Computed values

PBEsol gives FeCoNi2(10-10) (space group P-3m1, no. 164) (film thickness 8.5 Å) a net magnetic moment of 1.43 μB per atom.
r²SCAN predicts that TaV2Ge6(001) (space group C222, no. 21) (film thickness 13.2 Å) has a net magnetic moment of 0.27 μB per atom.
r2SCAN+rVV10 gives La3YNi14 (space group R3m, no. 160) a net magnetic moment of 0.17 μB per atom.
PBEsol gives Sr3Co2O4Cl2 (space group I4/mmm, no. 139) a net magnetic moment of 0.39 μB per atom.
LDA gives TaNbWVS8 (space group Pmm2, no. 25) (remark: doubtful) a net magnetic moment of 0.00 μB per atom.
LDA predicts that CoNi3Cu2(110) (space group P4mm, no. 99) (film thickness 5.2 Å) has a net magnetic moment of 0.62 μB per atom.
r²SCAN gives MnPt3(0001) (space group P63/mmc, no. 194) (film thickness 11.2 Å) a net magnetic moment of 1.17 μB per atom.
HSE06 gives Ti4NiGe3 (space group I4/mcm) a net magnetic moment of 0.46 μB per atom.
HISS predicts that a (110)-oriented film of NbRhAl2 (≈8-Å-thick layer with the outermost Al substituted by Co, indices in the ordered crystal's lattice basis) has a net magnetic moment of 0.22 μB per atom.
PBEsol gives Zr2VN3 (space group Immm, no. 71) a net magnetic moment of 0.19 μB per atom.
HISS predicts that Ni2PtF8(110) (space group C2/m, no. 12) (film thickness 10.8 Å) (remark: not the ground state) has a net magnetic moment of 0.36 μB per atom.
TASK predicts that DyCuOSe (space group P4/nmm, no. 129) (remark: not the ground state) has a net magnetic moment of 1.25 μB per atom.
r²SCAN predicts that CsVSe2(001) (space group C2/c, no. 15) (film thickness 10.6 Å) has a net magnetic moment of 0.50 μB per atom.
r²SCAN gives a (001) film of PdNi (about 9 Å thick ({311} on the underlying cubic axes), with Pt for the outermost Pd) a net magnetic moment of 0.62 μB per atom.
r²SCAN gives ordered Zr0.2Ti0.8Fe(110) (space group P4/mmm, no. 123) (film thickness 4.2 Å) (remark: doubtful) a net magnetic moment of 0.38 μB per atom.
PBEsol+SOC predicts that an ultrathin sheet of VTeI (space group P21/m, no. 11) (1-layer-thick film) has a net magnetic moment of 0.67 μB per atom.
HSE12s gives CoPdNi2(110) (space group P4/mmm, no. 123) (film thickness 9.1 Å) (remark: doubtful: the cells may be in different spin or electronic states, so their differences needn't come from the stated change) a net magnetic moment of 1.06 μB per atom.
rVV10 gives tetragonal Rh2CoSb a net magnetic moment of 0.50 μB per atom. In experiments on it, the saturation moment per atom is 0.65 μB (tetragonal D0_22 Heusler, single crystal, 2 K, magnetometry).
PBEsol predicts that AgSnCrSe3(010) (space group Cmcm, no. 63) (film thickness 21.5 Å) has a net magnetic moment of 0.50 μB per atom.
BLYP gives the (110) surface of MnFe2Ni3 (space group Amm2) (3.7 Å film) a net magnetic moment of 1.90 μB per atom.
r²SCAN gives FeCoSi (space group P-3m1, no. 164) a net magnetic moment of 1.00 μB per atom.
r²SCAN gives a (11-20)-oriented film of V3PO7 (≈8-Å-thick layer with the outermost V substituted by Ti, indices in the ordered crystal's lattice basis) a net magnetic moment of 0.45 μB per atom.
AM05+U predicts that ordered Ba1.5Sr0.5CuSi2O7 (space group Cm, no. 8) has a net magnetic moment of 0.08 μB per atom.
HISS gives Tl2CrFI3 (space group Immm, no. 71) a net magnetic moment of 0.57 μB per atom.
PBEsol gives AuCu3-type TbTl3(111) (film thickness 5.4 Å) (remark: not the ground state) a net magnetic moment of 1.42 μB per atom.
r2SCAN+rVV10 predicts that MnPt2Zn8(010) (space group Immm, no. 71) (film thickness 10.5 Å) (remark: not the ground state) has a net magnetic moment of 0.35 μB per atom.
WC predicts that Zr3FeCo2Ga3 (space group P-62m) has a net magnetic moment of 0.08 μB per atom.
HSE06 gives Co4Zn(110) (space group I4/m, no. 87) (film thickness 11.8 Å) (remark: doubtful: the cells may be in different spin or electronic states, so their differences needn't come from the stated change) a net magnetic moment of 1.55 μB per atom.
HSE06 predicts that Co2Pd(10-10) (space group P-62m, no. 189) (film thickness 15.5 Å) (remark: doubtful: the cells may be in different spin or electronic states, so their differences needn't come from the stated change) has a net magnetic moment of 1.45 μB per atom.
PBEsol gives Mn3Pd7 (space group C2/m, no. 12) (remark: not the ground state) a net magnetic moment of 1.33 μB per atom.
HSE12 gives TiCu2 (space group P63/mmc, no. 194) a net magnetic moment of 0.72 μB per atom.
HSE12 predicts that a (001)-oriented film of MnBiSe2Br (ca. 13 Å thick, outermost bismuth exchanged for antimony) has a net magnetic moment of 1.00 μB per atom.